Simulation summary

formula & symmetry & system & lab value & theory & remark & result \\
\hline
HfSn2PtS8 & C2/m & - & - & SCAN+rVV10 & - & computed largest energy gap near the Fermi level 0.958 eV; computed energy gap between occupied and unoccupied states 0.958 eV \\
Cs$_{3}$RhF$_{6}$ & R$\bar{3}$, rhombohedral & Ba on the Cs site (site 1 of 2), 1 of 9 replaced & - & BLYP & - & computed largest energy gap near the Fermi level 1.322 eV; computed energy gap between occupied and unoccupied states 0.000 eV \\
Al$_{3}$B$_{5}$N$_{5}$P$_{3}$ & Cm, monoclinic & - & - & DD-PBE0 & - & computed largest energy gap near the Fermi level 1.778 eV; computed energy gap between occupied and unoccupied states 1.778 eV \\
K$_{2}$NaCoN$_{6}$O$_{12}$ & Fm$\bar{3}$, cubic & neutral Co on the N site, 44-atom host supercell & - & r²SCAN & - & computed largest energy gap near the Fermi level 1.295 eV; computed energy gap between occupied and unoccupied states 1.295 eV \\
chalcopyrite AgAlSe2 & I-42d & In substituting for Ag, 1 in 8 & undoped AgAlSe2 (chalcopyrite, I-42d): band gap = 2.55 eV & revPBE0 & doubtful & computed largest energy gap near the Fermi level 1.201 eV \\
Hf2ZrSnSe8 & P3m1 & In substituting for Sn, 1 in 4 & - & HISS & - & computed largest energy gap near the Fermi level 1.070 eV; computed energy gap between occupied and unoccupied states 0.000 eV; largest atomic spin magnetic moment 0.157 μ_B \\
ordered PbSe$_{0.625}$Te$_{0.375}$ & C2/m, monoclinic & As on the Te site (site 1 of 2), 1 of 9 replaced & - & r²SCAN+rVV10 & - & computed largest energy gap near the Fermi level 0.540 eV; computed energy gap between occupied and unoccupied states 0.000 eV \\
KAcSeTe & R3m, rhombohedral & - & - & DD-r²SCANH & - & computed largest energy gap near the Fermi level 3.354 eV; computed energy gap between occupied and unoccupied states 3.354 eV \\
chalcopyrite ZnSnAs$_{2}$ & - & W on the Zn site, 10% W-doped & undoped ZnSnAs2 (I-42d): band gap = 0.7 eV & HSEsol & - & computed largest energy gap near the Fermi level 0.506 eV; computed energy gap between occupied and unoccupied states 0.379 eV \\
CaYCuTe3 & Cmcm & Zn substituting for Cu, 1 in 6 & - & HLE16 & - & computed largest energy gap near the Fermi level 1.153 eV; computed energy gap between occupied and unoccupied states 0.000 eV \\
ordered W$_{0.5}$Mo$_{0.5}$S$_{2}$ & Cm, monoclinic & Se on the S site (site 1 of 4), 1 of 24 replaced & undoped W0.5Mo0.5S2 (alloy, P63/mmc): band gap = 1.4 eV (photoluminescence at ambient conditions) & HSE06@PBE & - & computed largest energy gap near the Fermi level 1.422 eV; computed energy gap between occupied and unoccupied states 1.422 eV \\
Na2In2SiS6 & Cc & I substituting for S (site 1 of 6), 1 in 24 & undoped Na2In2SiS6 (monoclinic, Cc): band gap = 3.27 eV & HSE & - & computed largest energy gap near the Fermi level 2.164 eV; computed energy gap between occupied and unoccupied states 0.765 eV; net spin magnetic moment per cell 1 μ_B; largest atomic spin magnetic moment 0.255 μ_B \\
Gd$_{3}$BiO$_{7}$ & Cmcm, orthorhombic & - & - & DD-RSH-CAM & - & computed largest energy gap near the Fermi level 3.306 eV; computed energy gap between occupied and unoccupied states 3.306 eV; largest atomic spin magnetic moment 6.999 μ_B \\
ZnInAsSe & R3m, rhombohedral & - & - & mTASK & - & computed largest energy gap near the Fermi level 1.419 eV; computed energy gap between occupied and unoccupied states 1.419 eV \\
Sn$_{2}$Pt$_{2}$S$_{5}$Se$_{3}$ & Pm, monoclinic & - & - & GW (G0W0@r²SCAN) & - & computed largest energy gap near the Fermi level 1.430 eV; computed energy gap between occupied and unoccupied states 1.430 eV \\
Bi$_{3}$InS$_{6}$ & Cmc2$_{1}$, orthorhombic & P on the S site (site 1 of 4), 1 of 24 replaced & - & DD-r²SCANH & doubtful & computed largest energy gap near the Fermi level 0.986 eV \\
Cd$_{6}$SSe$_{2}$Te$_{3}$ & P$\bar{4}$m2, tetragonal & neutral vacant Se site, 24-atom host supercell & - & r²SCAN & - & computed largest energy gap near the Fermi level 1.097 eV; computed energy gap between occupied and unoccupied states 1.097 eV \\
Na$_{2}$CdSiSe$_{4}$ & I$\bar{4}$2m, tetragonal & - & - & DSH & - & computed largest energy gap near the Fermi level 3.304 eV; computed energy gap between occupied and unoccupied states 3.304 eV \\
ScGaAlN$_{3}$ & Cmc2$_{1}$, orthorhombic & - & - & DD-r²SCANH & - & computed largest energy gap near the Fermi level 4.736 eV; computed energy gap between occupied and unoccupied states 4.736 eV \\
Sc$_{2}$GaAl$_{3}$N$_{6}$ & P3m1, trigonal & - & - & sX-LDA & - & computed largest energy gap near the Fermi level 1.955 eV; computed energy gap between occupied and unoccupied states 1.955 eV \\
Gd6MoO12 & R-3 & N substituting for O (next to 4 Gd), 8.33% N & - & GGA-PBEsol & doubtful & computed largest energy gap near the Fermi level 0.862 eV; computed energy gap between occupied and unoccupied states 0.182 eV \\
ordered Mg$_{0.25}$Cd$_{0.75}$O & Cmmm, orthorhombic & neutral vacant Mg site, 32-atom host supercell & - & PBE0-1/3 & doubtful: the moment doesn't fit the electron count, so bands are partly filled on this k-mesh & computed largest energy gap near the Fermi level 1.730 eV; computed energy gap between occupied and unoccupied states 0.000 eV; net spin magnetic moment per cell 1.5 μ_B; largest atomic spin magnetic moment 0.139 μ_B \\
MgCd$_{3}$Hg$_{3}$Te$_{7}$ & Cm, monoclinic & - & - & PBE0 & - & computed largest energy gap near the Fermi level 1.377 eV; computed energy gap between occupied and unoccupied states 1.377 eV \\
Sr$_{2}$CaO$_{3}$ & P$\bar{3}$m1, trigonal & Rb on the Sr site, 1 of 8 replaced & - & r²SCAN+D4 & - & computed largest energy gap near the Fermi level 3.798 eV; computed energy gap between occupied and unoccupied states 0.000 eV \\
AgGeTaO$_{5}$ & C2/c, monoclinic & neutral vacant Ge site, 32-atom host supercell & - & HSE12 & - & computed largest energy gap near the Fermi level 3.552 eV; computed energy gap between occupied and unoccupied states 0.682 eV \\
CaF$_{2}$ & Fm$\bar{3}$m, cubic & - & band gap = 12.2 eV (fluorite, low temperature) & DFT-LDA & - & computed largest energy gap near the Fermi level 6.997 eV; computed energy gap between occupied and unoccupied states 6.997 eV \\
SrTa$_{4}$O$_{11}$ & P6$_{3}$22, hexagonal & Te on the Ta site (site 2 of 2), 1 of 8 replaced & - & HSE & doubtful & computed largest energy gap near the Fermi level 1.904 eV \\
ordered Sc$_{0.875}$In$_{0.125}$N & Pmmm, orthorhombic & neutral vacant N site (site 5 of 5), 32-atom host supercell & - & HSE & - & computed largest energy gap near the Fermi level 0.575 eV; computed energy gap between occupied and unoccupied states 0.000 eV \\
Na$_{2}$SrSnCl$_{6}$ & R3, rhombohedral & K on the Na site (site 1 of 2), 1 of 8 replaced & - & HSE & - & computed largest energy gap near the Fermi level 4.662 eV; computed energy gap between occupied and unoccupied states 4.662 eV \\
Sn$_{2}$BiSb$_{3}$Te$_{8}$ & Cm, monoclinic & - & - & DFT-LDA & - & computed largest energy gap near the Fermi level 0.267 eV; computed energy gap between occupied and unoccupied states 0.267 eV \\
Cd4ZnSTe4 & Cm & Br substituting for Te (site 2 of 4), 1 in 12 & - & HSE & - & computed largest energy gap near the Fermi level 0.818 eV; computed energy gap between occupied and unoccupied states 0.000 eV \\
Al$_{2}$BiSbO$_{8}$ & Cmmm, orthorhombic & - & - & HSE & doubtful & computed largest energy gap near the Fermi level 2.107 eV \\